DFT results

| formula | symmetry | system | method | remark | result | observed |
|---|---|---|---|---|---|---|
| monoclinic ScBN₂ | Cm | -2% biaxial strain in the (001) plane | DFT-PBE | - | longest B–neighbour distance in the first coordination sphere 1.719 Å; εzz (z normal to the (001) plane) 1.603 % | - |
| tetragonal Pd₄BC | I422 | on the lattice of Ni4BC | DFT (LDA) | - | average DOS within approximately ±0.2 eV of the Fermi level 0.293 states/eV per atom | - |
| TaTe2 | R-3m | - | r²SCAN+rVV10 | - | average volume per atom 27.8 Å³/atom | TaTe2 (C2/m): volume = 26.32 Å³/atom (diffraction) |
| orthorhombic SrPbSiGeO₆ | Pmmm | +3% biaxial strain in the (001) plane | HSE06+D3(BJ) | doubtful: the step to a band edge, which was taken from another method's bands, may not hold here | theoretical smallest direct gap 2.045 eV | - |
| orthorhombic KAlZr₂O₆ | Amm2 | - | DFT-PBEsol | - | theoretical Eg 3.28 eV | - |
| tetragonal SnSiC₂ | P4̄m2 | -3% biaxial strain in the (110) plane | HSE06@PBE | - | theoretical Eg 1.63 eV | - |
| monoclinic V₆Ag₃O₁₃ | C2/m | - | PBE+U | - | unit-cell edge length a 14.96 Å; unit-cell edge length b 3.797 Å; c-axis lattice parameter 9.570 Å; β (conventional cell) 102.9 degrees | - |
| AuAlO2 | R-3m | - | DFT-PBE | - | average volume per atom 11.5 Å³/atom | - |
| tetragonal Cs₂SiCl₂F₄ | I4/mmm | +1% biaxial strain in the (110) plane | vdW-DF-C09 | - | orientationally averaged effective hole mass (harmonic average) 1.832 mₑ; energy relative to the unstrained structure 0.438 meV/atom; ⟨σ∥⟩ (tension positive) 0.323 GPa | - |
| tetragonal Cd₂SSe | P4/nmm | - | r²SCAN+rVV10 | - | E_f -0.72 eV per atom | - |
| double perovskite cesium sodium yttrium chloride | - | - | DFT-PBE | - | average volume per atom 32.0 Å³/atom | volume = 30.97 Å³/atom (diffraction) |
| orthorhombic SiC₃ | Imm2 | - | PBE+D3(BJ) | - | orientationally averaged effective hole mass (harmonic average) 0.534 mₑ | - |
| Co2Ni3Si10 | Immm | -3% uniaxial strain along [100] | DFT (r2SCAN) | - | unit-cell edge length a 3.657 Å; unit-cell edge length b 5.440 Å; c-axis lattice parameter 18.86 Å; mass density 5.086 g/cm^3; average nearest-neighbor distance 2.289 Å; shortest center-to-vertex distance in the Co coordination polyhedron 2.280 Å | - |
| cubic BaCaTi₂O₆ | Fm3̄m | +1.5% biaxial strain in the (111) plane, other dimensions held | DFT (r2SCAN) | doubtful: the result may have an error that comes from the set-up or the analysis | orientationally averaged effective hole mass (harmonic average) 1.251 mₑ | - |
| FeSi-type RuGe | - | +1.5% biaxial strain in the (001) plane | DFT-PBEsol | without LO-TO splitting | highest optical phonon frequency at Γ 298 cm⁻¹ | - |
| tetragonal WRu₂Al | P4/mmm | - | DFT-PBEsol | - | theoretical Eg 0.00 eV | - |
| trigonal sulfur | P3₂21 | +3% uniaxial strain along [1-100] | GW (G₀W₀@PBE) | - | theoretical smallest direct gap 3.257 eV | - |
| Nb3Sb | Pm-3n | - | revPBE | doubtful: it includes the strain energy of another functional's geometry | E_f -0.27 eV per atom | - |
| InGaSe2 | R3m | - | optB88-vdW | - | K0 29 GPa | - |
| SnOS | P213 | - | DFT-PBE | - | E_f -0.76 eV per atom | - |
| tetragonal LaGeSi | I4̄m2 | - | DFT-PBEsol | doubtful: it includes the strain energy of another functional's geometry | E_f -0.71 eV per atom | - |
| triclinic TaNbS₅ | P1 | - | DFT (r2SCAN) | - | average volume per atom 23.2 Å³/atom | - |
| HfO2 | P42/nmc | -1% uniaxial strain along [001] | DFT-PBEsol | - | theoretical Eg 4.51 eV | unstrained HfO2 (monoclinic, P21/c): band gap = 6.0 eV (approximate) |
| hexagonal close-packed lanthanum | - | - | CHGNet 0.3.0 (machine-learned potential) | - | lowest optical phonon frequency at Γ (imaginary shown as negative) 18.53 cm⁻¹ | - |
| WMoO6 | P4cc | +1% biaxial strain in the (001) plane, other dimensions held | HSE06@PBE | - | theoretical smallest direct gap 2.303 eV | - |
| cubic AlCu | Fd3̄m | - | EAM (force field) | - | energy relative to the R3̄m ordering 0.064 meV/atom | - |
| triclinic HfZr₃Se₈ | P1 | - | PBE0@PBE | - | theoretical smallest direct gap 2.345 eV | - |
| trigonal GaAlNP | P3m1 | +3% uniaxial strain along [0001] | PET-OMat-S (machine-learned potential) | without LO-TO splitting | highest optical phonon frequency at Γ 493 cm⁻¹ | - |
| cubic Al₄SbAs₃ | P4̄3m | +3% uniaxial strain along [001], other dimensions held | PBEsol+D3(BJ) | - | orientationally averaged effective hole mass (harmonic average) 0.191 mₑ; energy relative to the unstrained structure 6.711 meV/atom; tension-positive uniaxial stress 3.026 GPa | - |
| Sr2ScCrO5 | Ima2 | - | PBE+U | - | magnetic moment per atom 0.33 μB per atom | - |
| hexagonal MoTaS₂Se₂ | P6̄m2 | - | DFT (LDA) | - | DOS(EF) 0.460 states/eV per atom | - |
| cubic SrPb₃ | Pm3̄m | +3% biaxial strain in the (111) plane | PET-OMAD-S (machine-learned potential) | - | average volume per atom 31.4 Å³/atom | unstrained SrPb3 (P4/mmm): volume = 30.84 Å³/atom (diffraction) |